DFT results

## α-silver aluminate, start: r²SCAN
GW (G0W0 from r2SCAN) results
calculated energy gap: 2.99 eV
experiment: band gap = 3.2 eV (3-layer polytype, powder, diffuse reflectance)